Simulation summary

orthorhombic PdY (Cmcm, no. 63) was studied in HSEsol, where its average volume per atom equals 21.7 Å³ per atom. AlB2-type ScB2 was studied in RPA@r²SCAN, where its ΔE_f equals -0.88 eV per atom. Measurements on it find a formation enthalpy of -307 kJ/mol (298 K, solute-solvent drop calorimetry). Within PET-MAD-S 1.6 (machine-learned potential), trigonal Mo6N (P-31m, no. 162) is found to have a ΔE_f of 0.08 eV per atom. Within PBEsol, tetragonal Zn2Ir4TiHf (P4/mmm, no. 123) (remark: doubtful) is found to have an intrinsic resistivity at 300 K of 12.4 uOhm cm. hexagonal Al3Ti (P63/mmc, no. 194) was studied in PBEsol+DMFT, where its largest paramagnetic-state d-shell local moment at long times equals 0.180 μB, its largest instantaneous d-shell magnetic moment equals 1.672 μB and its quasiparticle mass renormalization equals 1.137. Within HSE06, cubic ZnRhSc2 (Fm-3m, no. 225) is found to have a stiffness matrix element C44 of 46.12 GPa, a VRH Poisson's ratio of 0.331, a polycrystalline longitudinal sound velocity of 5.239 km s⁻¹, a transverse elastic wave velocity in the polycrystal of 2.632 km s⁻¹ and a Debye temperature from elastic constants of 338.0 K. Within SevenNet-0 (machine-learned potential), Hf2VTiN4 (Pmm2) is found to have a lowest zone-centre optic mode frequency (negative when imaginary) of 84.26 cm-1. tetragonal Sn3AgBa (I4mm, no. 107) (with the lattice vectors of BaCuSn3) was studied in r2SCAN (remark: without LO-TO splitting), where its highest Γ-point phonon frequency equals 185 cm-1. Within r2SCAN, orthorhombic PtK2Te2 (Cmc21, no. 36) is found to have a ρ_calc of 5.230 g/cm³, an average nearest-neighbour interatomic distance of 2.971 Å, a unit-cell parameter a of 4.000 Å, a unit-cell parameter b of 12.78 Å, a unit-cell edge length c of 13.13 Å and a mean bond length between the Te site and its 2 nearest neighbours of 2.657 Å. Ta2CrFe (Fm-3m) (+1% biaxial strain in the (001) plane) was studied in r2SCAN, where its electronic DOS in a window of about ±0.2 eV centered on the Fermi energy equals 0.291 states/eV per atom, its average band velocity magnitude at E_F equals 4.031 10⁵ m/s, its E(ε) − E(0) equals 4.781 meV atom⁻¹ and its ⟨σ_∥⟩ (tension positive) equals 5.243 GPa. Within MS1, trigonal Rh2BaO6 (P-31m, no. 162) is found to have a ΔE_f of -1.30 eV per atom. Within PBEsol, trigonal Sr2RaSe3 (P-3m1, no. 164) (remark: without LO-TO splitting) is found to have a highest Γ-point phonon frequency of 176 cm-1. NbV3Ni8 (Immm) (+1% biaxial strain in the (001) plane, other dimensions held) was studied in CHGNet 0.3.0 (machine-learned potential), where its E(ε) − E(0) equals 3.675 meV atom⁻¹ and its ⟨σ_∥⟩ (tension positive) equals 4.860 GPa. orthorhombic Ni2CoMn3 (Pmmm, no. 47) was studied in PBEsol (remark: not the ground state), where its ρ_calc equals 9.097 g/cm³, its average nearest-neighbour interatomic distance equals 2.403 Å, its unit-cell parameter a equals 2.429 Å, its unit-cell parameter b equals 3.515 Å, its unit-cell edge length c equals 7.294 Å and its mean bond length between the Mn site and its 12 nearest neighbours equals 2.449 Å. Within HSE06, hexagonal InGaO3 (P63/mmc) is found to have a computed bandgap of 3.24 eV. Experiment gives InGaO3 (β-Ga2O3 type, C2/m) a band gap of 3.3 eV (approximate). Within OFR2, orthorhombic GaNi2Y2 (Immm, no. 71) is found to have a computed bandgap of 0.00 eV. tetragonal MoKLiO4 (I-4, no. 82) was studied in r2SCAN, where its ΔE_f equals -2.24 eV per atom. orthorhombic PbCs2BrI3 (Immm, no. 71) was studied in r2SCAN, where its average volume per atom equals 51.7 Å³ per atom. Within MACE-MPA-0 (machine-learned potential), Mg2Rh4AlSi (P4/mmm) is found to have a K_0 of 171 GPa. Within HISS, MnW3B8 (Fmmm) (remark: not the ground state) is found to have an average volume per atom of 8.6 Å³ per atom. Within PBEsol, orthorhombic Ga4Zr3LuLa2 (C222, no. 21) is found to have a ΔE_f of -0.43 eV per atom. FeCo2Ga3 (P4/mmm) was studied in PBEsol, where its magnetization M equals 0.03 μB/atom. LiAuSn (P63/mmc) was studied in LDA, where its ΔE_f equals -0.50 eV per atom. Within ωB97X, MgZnSe2 (R-3m) (-3.6% biaxial strain in the (10-10) plane, other dimensions held) is found to have a computed lowest direct band-gap energy E_dir of 5.905 eV.